Calculated properties

GdRh₂ (Fd-3m)
functional: HSE06
magnetic moment: 2.31 μB/atom
experiment: saturation moment per atom = 2.27 μB (cubic Laves)

Si₃Ti₅ (P6₃/mcm)
functional: r2SCAN+rVV10
isotropic shear modulus: 104 GPa
isotropic Young's modulus: 254 GPa
isotropic Poisson's ratio: 0.219
elastic constant C11: 306 GPa
elastic constant C12: 119 GPa
elastic constant C13: 55.7 GPa
experiment: shear modulus = 96 GPa (single crystal, Hill average of elastic constants measured by resonance), Young's modulus = 234 GPa (single crystal, Hill average of elastic constants measured by resonance), Poisson's ratio = 0.22 (hexagonal D88 (Mn5Si3 type), single crystal, derived from measured single-crystal elastic constants), C11 = 285 GPa (hexagonal Si3Ti5, 298 K), C12 = 106 GPa (single crystal, rectangular parallelepiped resonance), C13 = 53 GPa

rock salt SSm (Fm-3m), valence configuration includes 4f
functional: PBE
spin moment of Sm: 5.62 μB

As₂In₂Sr (P6₃/mmc)
functional: SCAN
isotropic shear modulus: 32.1 GPa
isotropic Young's modulus: 79.7 GPa
isotropic Poisson's ratio: 0.241
elastic constant C11: 95.7 GPa
elastic constant C12: 29.3 GPa
elastic constant C13: 28.4 GPa

ZrGeO4 (I41/a)
functional: r²SCAN
elastic constant C33: 320 GPa
elastic constant C44: 79.4 GPa
elastic constant C66: 108 GPa

Tl4Nb2S11 (P-1)
functional: MS2
formation energy: -0.58 eV/atom

Cu₃KS₂ (C2/m)
functional: r2SCAN0
calculated least direct gap: 2.53 eV
experiment: band gap = 1.46 eV (powder, UV-vis absorption)

AgK₂S₄V (Fddd)
functional: HSE06
volume: 27.1 Å³/atom
experiment: volume = 26.18 Å³/atom (diffraction)

GaTi₂ (P6₃/mmc)
functional: r2SCANh
magnetic moment: 0.27 μB/atom

delta-NTa (Fm-3m)
functional: BEEF-vdW
lattice constant a: 4.421 Å
experiment: a = 4.33 Å (powder)

B2 TiOs (Pm-3m)
functional: r²SCAN
lattice constant a: 3.080 Å
experiment: a = 3.07 Å (CsCl type)

1T-S₂Ti
functional: vdW-DF2
lattice constant a: 3.521 Å
lattice constant c: 5.968 Å
experiment: a = 3.405, c = 5.691 Å (C6)